Within SevenNet-l3i5 (machine-learned potential), ZnHf2O5 (Cmcm, no. 63) is found to have an E_f of -3.0 eV/atom. Within RPBE, Ti2SiGe (C2/m) is found to have a frequency of the lowest Γ-point optical mode (negative values denote imaginary frequencies) of 82.16 cm⁻¹. Cu2NiSn (Pm) (-1% uniaxial strain along [100]) was studied in DFT-PBEsol, where its cell volume per atom equals 13 A^3/atom. In the lab, unstrained Cu2NiSn (Fm-3m) shows a volume of 13.26 Å³/atom (diffraction). GaAlAsSb (R3m, no. 160) (ε = +1.5% along [0001], all other strain components zero) was studied in DFT-PBEsol, where its elastic strain energy equals 2.042 meV atom⁻¹ and its σ (uniaxial, tension positive) equals 1.776 GPa. ZrW4Ti3Si8 (Pm, no. 6) was studied in MACE-MPA-0 (machine-learned potential) (remark: doubtful: it relaxed to a cell whose proportions differ from the given one's by over 8%), where its frequency of the lowest Γ-point optical mode (negative values denote imaginary frequencies) equals 76.52 cm⁻¹. Within SevenNet-l3i5 (machine-learned potential), CuAlTe2 (R-3m) is found to have a stiffness matrix element C44 of 14.77 GPa, a polycrystalline Poisson's ratio ν (Hill average) of 0.332, a longitudinal sound speed in the polycrystalline material of 3.723 km s⁻¹, a shear sound speed (polycrystalline) of 1.867 km s⁻¹ and an elastic-constant Debye temperature T_D of 221.1 K. When CuAlTe2 (chalcopyrite, I-42d) is measured, the Debye temperature is 303 K. Within PET-OMAD-S (machine-learned potential), Cs2PbSnI6 (P4/m, no. 83) ((001) biaxial strain, ε = -2%) is found to have a cell volume per atom of 45 A^3/atom. Within DFT-PBEsol, HfPtSi (Pnma, no. 62) ((001) biaxial strain, ε = +1.2%) is found to have a calculated energy gap of 0.0 eV. Within AM05, CsCl-type InRh is found to have a cell volume per atom of 16 A^3/atom. Measurements on it find a volume of 16.32 Å³/atom (diffraction). InGaS3 (R32) was studied in MACE-MPA-0 (machine-learned potential), where its polycrystalline shear modulus in the Voigt-Reuss-Hill approximation equals 21.20 GPa, its isotropic Young's modulus in the Voigt–Reuss–Hill (VRH) scheme equals 58.42 GPa, its stiffness matrix element C11 equals 121.6 GPa, its stiffness matrix element C12 equals 77.73 GPa, its stiffness matrix element C13 equals 49.63 GPa and its stiffness matrix element C33 equals 124.4 GPa. Tl3BrI2 (P4/mmm) was studied in PET-OMAD-S (machine-learned potential), where its stiffness matrix element C44 equals 7.06 GPa. NiAs-type titanium monoantimonide was studied in SevenNet-l3i5 (machine-learned potential), where its cell volume per atom equals 22 A^3/atom. When TiSb (P63/mmc) is measured, the volume is 22.91 Å³/atom (diffraction). CaNiOS (Pmmm, no. 47) was studied in DFT-PBE, where its cell volume per atom equals 17 A^3/atom. Zr2P3I3 (Pm, no. 6) was studied in DFT (LDA), where its average DOS within approximately ±0.2 eV of the Fermi level equals 0.210 states/eV per atom. A nanosheet of CdBrI (under an in-plane biaxial strain of +0.8%) was studied in WC (remark: doubtful), where its IP equals 6.5 eV. Within DFT-PBE, Sc2In3AlN6 (Cm, no. 8) is found to have a minimum first-shell distance around Sc of 2.219 Å and a maximum distance from Sc to its first-shell neighbors of 2.312 Å.